Computed values

Calculations on Pb2 S3 Se1 Sn2 in P4/mmm with PET-MAD-S 1.6 (machine-learned potential) yield a bulk modulus B of 54 GPa. Calculations on B27-TiB(001) (slab thickness = 9.1 Å) with DFT-LDA yield a mean density of states in a window of roughly ±0.2 eV centred on E_F of 0.760 states/eV per atom. Calculations on neutral Fᵢ in Al1 Ga4 P1 Sb4 in Cm (calculated in a cell of 30 atoms) with DFT-LDA yield a calculated HOMO-LUMO energy gap ΔE_HL of 0.000 eV. With r2SCAN meta-GGA, we obtain for C2 Na2 Pd1 in P-3m1 a unit cell dimension a of 4.432 Å, a unit-cell parameter c of 5.244 Å, a crystal density of 3.284 g/cm3, an average nearest-neighbor distance ⟨d_NN⟩ of 1.946 Å and a smallest interatomic separation of 1.262 Å. Experiment gives C2 Na2 Pd1 (P-3m1) a = 4.464 Å (powder diffraction). Calculations on P substituting for Si (site 1 of 3) in 6H-SiC in P63mc (1 in 24) with DFT (PBEsol) yield a unit cell dimension a of 3.082 Å, a unit-cell parameter c of 15.09 Å, an average distance from the dopant site to its 4 nearest neighbors of 1.833 Å and a ΔV_atom/V_atom of -0.453 %. With PBE+D4, we obtain for Al1 Cu1(010) in P2₁/m (slab thickness = 8.1 Å) (remark: doubtful: it includes the strain energy of another functional's geometry) a specific surface energy of 1.84 J m-2. Calculations on P(Se) in a sheet of Al2 S1 Se1 (1/9 substitution) with DFT (PBE) yield a CBM depth below vacuum of 5.18 eV. With LAK, we obtain for As(Ge) (site 2 of 5) in Ge5 Si2 Sn3 in R3m (20% As-doped) (remark: doubtful) a mean density of states in a window of roughly ±0.4 eV centred on E_F of 0.152 states/eV per atom. Calculations on C3 Hf1 Ta2(10-10) in P-3m1 (slab thickness = 11.0 Å) with DFT-LDA (remark: doubtful: it includes the strain energy of another functional's geometry) yield a specific surface energy of 4.22 J m-2. With DFT (PBE), we obtain for Pd1 Te2(001) in Pa-3 (slab thickness = 13.4 Å) an E_vac − E_F of 4.54 eV. Calculations on a (010) film of NiCu5 (about 11 Å thick, with Fe for the outermost Cu) with WC yield a mean density of states in a window of roughly ±0.2 eV centred on E_F of 0.826 states/eV per atom, a spin polarization P close to the Fermi level of -53.04 % and a largest local magnetic moment (spin contribution) of 2.779 μ_B. Calculations on SnSiO4 in C2221 with RPBE (remark: doubtful: it includes the strain energy of another functional's geometry) yield a formation energy per atom of -1.93 eV/atom. With DFT (PBEsol), we obtain for Ge1 Pd2 Si1 in Pm a mean density of states in a window of roughly ±0.4 eV centred on E_F of 0.278 states/eV per atom. Calculations on α-Sn(110) (18.8 Å thick hydrogen-passivated film) with DFT (PBE) yield a surface energy γ relative to the bulk crystal and gas-phase H₂ of 0.477 J m-2. Calculations on Au(Pd) (next to 5 Pd and 5 Ti) in Pd5 Ti3 in P4/mmm (1/20 substitution) with vdW-DF (remark: doubtful: it includes the strain energy of another functional's geometry) yield a ΔE_sub of 0.26 eV. Calculations on a 2D sheet of Bi1 Ge1 Sb1 Te4 in R3m (1 layer thick) with DFT (PBE) (remark: doubtful: it includes the strain energy of another functional's geometry) yield a formation energy per atom of -0.13 eV/atom. With PBE+D3(BJ), we obtain for a sheet of Ga2TeSe in P3m1 (3 layers) an average nearest-neighbor distance ⟨d_NN⟩ of 2.518 Å, a vertical height h between the lowest and highest atoms of 21.14 Å and a mean interlayer spacing ⟨d⟩ of 8.116 Å. Calculations on I1 Li4 N1 in R-3m with DFT (PBE) yield a unit cell dimension a of 3.873 Å and a unit-cell parameter c of 21.86 Å. Calculations on the (100) surface of stishovite (SiO2) in P42/mnm (10.5 Å film) with LAK yield a VBM depth below vacuum of 9.14 eV. As measured, SiO2 (amorphous) has an ionisation energy of 9.4 eV. Calculations on Nb1 P2 Ta1 in Pc with DFT (PBEsol) (remark: doubtful) yield a Voigt–Reuss–Hill shear modulus of 117.3 GPa, a Hill Young's modulus E_H of 296.8 GPa, an isotropic Poisson ratio (VRH) of 0.265, a longitudinal acoustic velocity (polycrystalline average) of 6.387 km/s, a speed of sound (shear waves, polycrystal) of 3.612 km/s and an elastic-constant Debye temperature T_D of 479.6 K. With SevenNet-0 (machine-learned potential), we obtain for Al4 Ba1(100) in I4/mmm (slab thickness = 11.4 Å) a specific surface energy of 0.56 J m-2. With DFT (PBEsol), we obtain for Pd1 S1 Se1(010) in P2₁/c (slab thickness = 11.5 Å) an E_vac − E_F of 4.77 eV. With WC, we obtain for In2 P1 Sb1(11-20) in P3m1 (slab thickness = 6.7 Å) a VBM depth below vacuum of 4.94 eV. With DFT-LDA, we obtain for Sb(Si) (next to 4 C) in C2 Ge1 Si3 in I-4m2 (1/15 substitution) a mean density of states in a window of roughly ±0.4 eV centred on E_F of 0.228 states/eV per atom. With vdW-DF-cx, we obtain for Cs2 Hg2 S3 Se3 Y2 in Cm an orientationally averaged effective hole mass (harmonic average) of 0.498 m0 and an energy of mixing ΔE_mix (reference states: CsYHgSe₃ and CsYHgS₃, both in space group Cmcm) of 10.12 meV per atom. With PW91, we obtain for Au1 Hf2(001) in I4/mmm (slab thickness = 11.5 Å) an E_vac − E_F of 4.09 eV. Calculations on Ge1 O4 Zr1(100) in Cmmm (slab thickness = 13.1 Å) with rigid-ion Morse (force field) yield a specific surface energy of 2.29 J m-2. With DFT (PBE), we obtain for the (110) surface of V2RuFe in P4/mmm (8.3 Å film) a mean density of states in a window of roughly ±0.2 eV centred on E_F of 1.072 states/eV per atom, a spin polarization P close to the Fermi level of 19.32 % and a largest local magnetic moment (spin contribution) of 1.383 μ_B. With PW91, we obtain for the (001) facet of galena (PbS) (slab thickness = 11.8 Å) a VBM depth below vacuum of 4.39 eV. Experiment gives PbS (Fm-3m) an ionisation energy of 5 eV (photoemission threshold). Calculations on neutral Vac(Hf) (site 1 of 2) in Ge1 Hf5 N8 in I-4 (calculated in a cell of 28 atoms) with DFT (PBE) yield a net spin magnetisation per cell of 4 μ_B and a largest local magnetic moment (spin contribution) of 0.526 μ_B. With DFT (PBEsol), we obtain for C1 Hf2 Si1 in Pmc2₁ a mean atomic volume of 13.9 Å³ per atom. With DFT (PBEsol), we obtain for the (010) surface of AlIn5As6 in Cm (6.4 Å film) an average nearest-neighbor distance ⟨d_NN⟩ of 2.569 Å, a distance between the top and bottom atomic planes of the slab of 4.860 Å and a smallest interatomic separation of 2.493 Å.